NbMo3S8 (Imm2), +1.6% biaxial strain in the (010) plane
functional: PBE+D3(BJ)
distance from niobium to the furthest atom in its first coordination sphere: 2.458 angstrom
(010) out-of-plane strain: -0.434 %

Pt2CuAl (I-4m2)
functional: EAM (force field)
lowest optical phonon frequency at Γ (imaginary shown as negative): 117.3 cm^-1

TiTaAl6 (Cmmm), +3% biaxial strain in the (010) plane
functional: PET-OMAD-S (machine-learned potential)
cell volume per atom: 16.3 Å^3/atom

CsKBrI (P4mm), +2% biaxial strain in the (100) plane
functional: GW (G0W0@PBE)
calculated minimum direct band gap: 6.149 eV

Li2TaNbO6 (P4/m)
functional: DFT (PBEsol)
cell volume per atom: 11.3 Å^3/atom

CuAsBr4 (C2/m)
functional: MACE-MPA-0+D3(BJ) (machine-learned potential)
remark: without LO-TO splitting
highest optical phonon frequency at Γ: 222 cm^-1

rhombohedral CuScO2
functional: AM05
cell volume per atom: 12.7 Å^3/atom
observed: volume 12.75 Å³/atom (diffraction)

TaSiGe2 (P3m1)
functional: PET-MAD-S 1.6 (machine-learned potential)
formation enthalpy: 0.58 eV per atom

zinc-blende SnGe
functional: r2SCAN meta-GGA
polycrystalline longitudinal elastic wave velocity vl: 4.325 km/s
transverse acoustic velocity vT in polycrystalline form: 2.559 km/s
Debye characteristic temperature from elastic data: 275.5 K

Zr2Nb2MoC5 (R-3m), +1.5% biaxial strain in the (11-20) plane
functional: DFT (PBE)
cell parameter along the c axis: 39.80 angstrom
theoretical density: 7.260 g/cm3
avg. NN distance rNN: 2.265 angstrom
shortest bond length from C to its first coordination sphere: 2.228 angstrom
distance from carbon to the furthest atom in its first coordination sphere: 2.376 angstrom
(11-20) out-of-plane strain: -0.912 %

Hf2SSe2Te, sheet, +0.8% biaxial strain in its plane
functional: DFT (PBEsol)
work function φ: 5.00 eV

tetragonal rutile VO2, -1.2% uniaxial strain along [001]
functional: DFT-LDA
DOS within ~0.2 eV of EF: 0.656 states/eV per atom
spin polarization near the Fermi level: 51.75 %
largest atomic spin magnetic moment: 0.698 Bohr magnetons

CdCO3 (R-3c), on the lattice of MgCO3
functional: DFT-LDA
lowest optical phonon frequency at Γ (imaginary shown as negative): -156.1 cm^-1

BAl3As4 (Amm2), +1.5% biaxial strain in the (100) plane
functional: DFT (PBEsol)
unit-cell parameter a: 3.814 angstrom
lattice parameter b: 7.864 angstrom
cell parameter along the c axis: 11.18 angstrom
theoretical density: 3.878 g/cm3
avg. NN distance rNN: 2.294 angstrom
shortest bond length from B to its first coordination sphere: 2.170 angstrom

BaSrHfPbO6 (P4_2/mmc)
functional: MACE-MPA-0 (machine-learned potential)
formation enthalpy: -2.66 eV per atom

MoSeTe, sheet
functional: DFT (PBEsol)
lowest optical phonon frequency at Γ (imaginary shown as negative): 137.5 cm^-1

B2 MgY
functional: DFT (PBE)
DOS within ~0.2 eV of EF: 1.257 states/eV per atom
Drude ħω_p (rms average over x, y and z): 3.858 eV
orientation-averaged ρλ product: 11.46 10⁻¹⁶ Ω m²

In3AlP4 (P3m1)
functional: DFT (PBEsol)
formation enthalpy: -0.27 eV per atom

WMoS4, sheet, +1.5% biaxial strain in its plane
functional: Stillinger-Weber (force field)
strain energy: 5.510 meV/atom
average in-plane stress (tensile positive): 2.014 N/m

CaSnZn2O4 (C2/m)
functional: DFT (PBE)
theoretical density: 5.518 g/cm3
avg. NN distance rNN: 2.194 angstrom
unit-cell parameter a: 10.73 angstrom
lattice parameter b: 3.166 angstrom
cell parameter along the c axis: 6.292 angstrom
∠(a, c) of the conventional cell: 95.45 degrees

D0a MoNi3, +1.5% shear strain between [010] and [001]
functional: DFT (PBEsol)
DOS within ~0.2 eV of EF: 0.780 states/eV per atom
strain energy: 0.870 meV/atom
shear component of the stress tensor: 1.613 GPa

Ti2AlN (P6_3/mmc), -0.8% biaxial strain in the (0001) plane
functional: PW91
DOS within ~0.2 eV of EF: 0.474 states/eV per atom

LuTaO4 (P-4m2)
functional: DFT (PBE)
remark: doubtful
electron band mass: 0.71 m0

SiGe5N8 (R-3m)
functional: SevenNet-l3i5 (machine-learned potential)
lowest optical phonon frequency at Γ (imaginary shown as negative): 126.8 cm^-1